Computed values

willemite-II silicon nitride [#220] was studied in GGA-PBEsol, where its unit cell dimension a equals 6.474 Å.
alpha-silver gallium oxide [#166] was studied in r²SCAN, where its unit cell dimension a equals 2.991 Å and its c lattice constant equals 18.63 Å. As measured, it has a = 2.991, c = 18.555 Å (3-layer polytype, powder XRD).
Sb_Sn in antiperovskite Sr3SnO (1 in every 7 substituted) was studied in GGA-PBEsol, where its unit cell dimension a equals 5.087 Å, its ⟨d⟩ from the doped site to its 12 NNs equals 3.621 Å and its relative change in volume per atom equals -0.299 %.
monoclinic Y2O3 [C2/m] was studied in GGA-PBEsol, where its unit cell dimension a equals 13.83 Å, its unit-cell edge length b equals 3.471 Å, its c lattice constant equals 8.558 Å, its mass density equals 5.563 g/cc, its nearest-neighbor distance averaged over all atoms equals 2.221 Å and its cell angle beta (conventional cell) equals 100.2 °. In experiments on it, a = 13.892, b = 3.494, c = 8.614 Å (synchrotron powder XRD, on the paper's own axes) and the density is 5.41 g/cm³ (monoclinic, theoretical (X-ray) density).